DFT results

## In2GaAs3 (Cmc21)
PBE results
cell volume per atom: 27.5 Å³/atom

## Si<sub>3</sub>As<sub>4</sub> (P6<sub>3</sub>/m)
PET-OMat-S (machine-learned potential) results
cell volume per atom: 25.5 Å³/atom

## ordered Cs<sub>0.5</sub>Li<sub>0.5</sub>AuCl<sub>3</sub> (I-4m2), 4.5 GPa
r²SCAN results
cell volume per atom: 24.7 Å³/atom

## wurtzite GaN (P6<sub>3</sub>mc)
PBE results
cell volume per atom: 12.2 Å³/atom
experiment: volume 11.52 Å³/atom (diffraction)

## alpha-GeTe
PET-OMAD-S (machine-learned potential) results
cell volume per atom: 26.1 Å³/atom
experiment: GeTe (Fm-3m): volume 26.81 Å³/atom (diffraction)

## sinoite (Si<sub>2</sub>N<sub>2</sub>O), biaxial ε<sub>∥</sub> = -3%, (010) plane
PBEsol results
cell volume per atom: 11.4 Å³/atom
experiment: unstrained Si2N2O (Cmc21): volume 11.70 Å³/atom (diffraction)

## ScInO<sub>3</sub> (R-3c)
r²SCAN results
cell volume per atom: 12.3 Å³/atom

## ordered Ga<sub>0.5</sub>Al<sub>0.5</sub>Sb (P3m1)
r²SCAN results
cell volume per atom: 29.2 Å³/atom

## Al<sub>5</sub>Ta<sub>3</sub> (Pmmm), biaxial ε<sub>∥</sub> = -2%, (001) plane
PBE results
cell volume per atom: 16.0 Å³/atom

## MoSnSe<sub>4</sub> (P2/m)
rev-vdW-DF2 results
cell volume per atom: 23.5 Å³/atom

## AuCuSn2 (P-3m1), +3% uniaxial strain along [0001]
LDA results
cell volume per atom: 20.0 Å³/atom

## Sr2CuWO6 (I4/m)
MACE-MPA-0 (machine-learned potential) results
cell volume per atom: 12.9 Å³/atom
experiment: volume 12.40 Å³/atom (diffraction)

## Sn<sub>7</sub>Si<sub>5</sub> (Cm)
SevenNet-0 (machine-learned potential) results
cell volume per atom: 28.8 Å³/atom

## Cd<sub>7</sub>S<sub>5</sub>Se<sub>2</sub> (R3m), biaxial ε<sub>∥</sub> = -1.5%, (0001) plane
PBE results
cell volume per atom: 26.7 Å³/atom

## In2PbP2 (Cmcm), +0.8% uniaxial strain along [100]
PBEsol results
cell volume per atom: 24.4 Å³/atom

## 2H-SiC (P63mc), -1% uniaxial strain along [0001]
PET-OMAD-S (machine-learned potential) results
cell volume per atom: 10.3 Å³/atom
experiment: unstrained SiC (P63mc): volume 10.34 Å³/atom (diffraction)

## SnSi<sub>2</sub> (P-3m1)
r²SCAN results
cell volume per atom: 24.3 Å³/atom

## MgCdGa4O8 (F-43m), +2% uniaxial strain along [110]
MACE-MPA-0 (machine-learned potential) results
cell volume per atom: 11.4 Å³/atom

## NiFe<sub>7</sub> (Im-3m), -1.5% strain applied along the [110] axis
MACE-MPA-0 (machine-learned potential) results
cell volume per atom: 11.8 Å³/atom

## Mn<sub>3</sub>Fe<sub>13</sub> (P4/mmm)
r²SCAN results
remark: doubtful: the cell isn't fully relaxed
cell volume per atom: 11.7 Å³/atom

## NdOCl (P4/nmm)
PET-OMat-S (machine-learned potential) results
cell volume per atom: 18.9 Å³/atom
experiment: volume 18.25 Å³/atom (diffraction)

## NiAl<sub>3</sub> (Pm-3m)
PBE+SOC results
cell volume per atom: 14.2 Å³/atom

## SnPbSSe (R3m), 1 GPa
PET-OMAD-S (machine-learned potential) results
cell volume per atom: 25.5 Å³/atom

## WSnO<sub>5</sub> (Cc), 4 GPa
r²SCAN results
cell volume per atom: 11.7 Å³/atom